Calculated properties

Calculations on Sr<sub>3</sub>Ti<sub>2</sub>HfO<sub>9</sub> (space group P-3m1) with hybrid DFT (HSE06) yield an atomic volume of 12.5 Å^3/atom.
With DFT (r2SCAN), we obtain for Cs<sub>2</sub>Y<sub>2</sub>S<sub>3</sub>Te (space group P3m1) ((0001)-plane biaxial strain: -3%) an atomic volume of 30.1 Å^3/atom.
With PET-MAD-S 1.6 (machine-learned potential), we obtain for Al<sub>4</sub>AsSbBi<sub>2</sub> (space group P2/m) an atomic volume of 23.4 Å^3/atom.
Calculations on Ba<sub>6</sub>NaCd<sub>2</sub>In<sub>3</sub> (space group Immm) ((010)-plane biaxial strain: -1%) with DFT-PBEsol yield an atomic volume of 36.6 Å^3/atom.
With DFT-PBEsol, we obtain for Sr<sub>3</sub>CaCl<sub>8</sub> (space group Pm-3m) an atomic volume of 26.7 Å^3/atom.
Calculations on Rb<sub>3</sub>AuC<sub>4</sub>N<sub>4</sub> (space group R3c) with HISS+SOC yield an atomic volume of 22.9 Å^3/atom.
With HSE12+SOC, we obtain for ScS (space group P-6m2) an atomic volume of 17.9 Å^3/atom. When ScS (Fm-3m) is measured, the volume is 17.23 Å³/atom (diffraction).
With MACE-MPA-0+D3(BJ) (machine-learned potential), we obtain for 2H-CuAlO<sub>2</sub> an atomic volume of 10.1 Å^3/atom. In the lab, it shows a volume of 9.99 Å³/atom (diffraction).
With DFT (r2SCAN), we obtain for FrCsRhF<sub>5</sub> (space group Pmmm) an atomic volume of 22.5 Å^3/atom.
With GAM, we obtain for ReCu<sub>4</sub>In (space group F-43m) an atomic volume of 14.0 Å^3/atom.
Calculations on BiBr<sub>3</sub> (space group C2/m) with rVV10 yield an atomic volume of 35.6 Å^3/atom. Experiment gives it a volume of 36.37 Å³/atom (diffraction).
Calculations on hexagonal CdS (-1% strain applied along the [1-100] axis) with DFT (r2SCAN) yield an atomic volume of 25.4 Å^3/atom. Experimentally, unstrained CdS (P63mc) has a volume of 25.12 Å³/atom (diffraction).
Calculations on MgAgZn<sub>2</sub>Se<sub>4</sub> (space group I-42m) with DFT-PBEsol yield an atomic volume of 23.9 Å^3/atom.
Calculations on NbWSiP (space group Imm2) with DFT (LDA) yield an atomic volume of 15.1 Å^3/atom.
With optB88-vdW, we obtain for Cd<sub>5</sub>Cu (space group P-3m1) an atomic volume of 20.7 Å^3/atom.
Calculations on LiCuC<sub>2</sub> (space group P4/mmm) with SevenNet-l3i5 (machine-learned potential) yield an atomic volume of 13.5 Å^3/atom.